- Cu₂V₃ (I4/mmm, #139): DFT (r2SCAN) shear modulus 69.0 GPa, Young's modulus 180 GPa, Poisson's ratio 0.30, theoretical density 7.28 g/cm³, bulk modulus under hydrostatic loading 154 GPa, elastic anisotropy index Aᵁ 0.72
- Zn₃PtSc₃Si₂ (P6̄2m, #189): DFT (r2SCAN) shear modulus 56.6 GPa, Young's modulus 145 GPa, Poisson's ratio 0.28, theoretical density 6.39 g/cm³, bulk modulus under hydrostatic loading 111 GPa, elastic anisotropy index Aᵁ 1.4
- ZnCa₃Sr₄ (P4/mmm, #123): DFT (r2SCAN) shear modulus 8.5 GPa, Young's modulus 21.8 GPa, Poisson's ratio 0.28, theoretical density 2.52 g/cm³, bulk modulus under hydrostatic loading 16.3 GPa, elastic anisotropy index Aᵁ 1.1
- RuFeNb₂As₂ (Pm, #6): DFT (r2SCAN) shear modulus 86.3 GPa, Young's modulus 226 GPa, Poisson's ratio 0.31, theoretical density 8.36 g/cm³, bulk modulus under hydrostatic loading 199 GPa, elastic anisotropy index Aᵁ 0.02
- AuRhSr₆ (C2/m, #12): r2SCAN+rVV10 shear modulus 9.7 GPa, Young's modulus 24.5 GPa, Poisson's ratio 0.26, theoretical density 4.00 g/cm³, bulk modulus under hydrostatic loading 16.8 GPa, elastic anisotropy index Aᵁ 0.69
- SrAg2GaSn (Imm2): DFT (r2SCAN) shear modulus 22.2 GPa, Young's modulus 59.1 GPa, Poisson's ratio 0.33, theoretical density 6.94 g/cm³, bulk modulus under hydrostatic loading 57.4 GPa, elastic anisotropy index Aᵁ 0.45
- scheelite scandium vanadate: DFT (r2SCAN) shear modulus 52.7 GPa, Young's modulus 144 GPa, Poisson's ratio 0.36, theoretical density 4.25 g/cm³, bulk modulus under hydrostatic loading 172 GPa, elastic anisotropy index Aᵁ 1.6; vs expt.: ScVO4 (I41/amd): density 3600 kg/m³; ScVO4 (zircon, I41/amd): bulk modulus 178 GPa (300 K, high-pressure powder XRD)
- BiCs₃Se₃ (P2₁3, #198): r2SCAN+rVV10 shear modulus 5.9 GPa, Young's modulus 15.3 GPa, Poisson's ratio 0.29, theoretical density 4.79 g/cm³, bulk modulus under hydrostatic loading 12.2 GPa, elastic anisotropy index Aᵁ 0.16
- Zr4CoNiP2 (Pm): DFT (r2SCAN) shear modulus 89.8 GPa, Young's modulus 226 GPa, Poisson's ratio 0.26, theoretical density 6.76 g/cm³, bulk modulus under hydrostatic loading 155 GPa, elastic anisotropy index Aᵁ 0.21
- AlFeCo₂ (P4/mmm, #123): DFT (r2SCAN) shear modulus 120 GPa, Young's modulus 300 GPa, Poisson's ratio 0.25, theoretical density 7.30 g/cm³, bulk modulus under hydrostatic loading 199 GPa, elastic anisotropy index Aᵁ 0.45
- Sc3Co2Ge3 (Cmcm): DFT (r2SCAN) shear modulus 73.0 GPa, Young's modulus 181 GPa, Poisson's ratio 0.24, theoretical density 5.93 g/cm³, bulk modulus under hydrostatic loading 115 GPa, elastic anisotropy index Aᵁ 0.07
- Fe₃MnW₂ (P6₃/mmc, #194): DFT (r2SCAN) shear modulus 128 GPa, Young's modulus 323 GPa, Poisson's ratio 0.26, theoretical density 13 g/cm³, bulk modulus under hydrostatic loading 222 GPa, elastic anisotropy index Aᵁ 0.34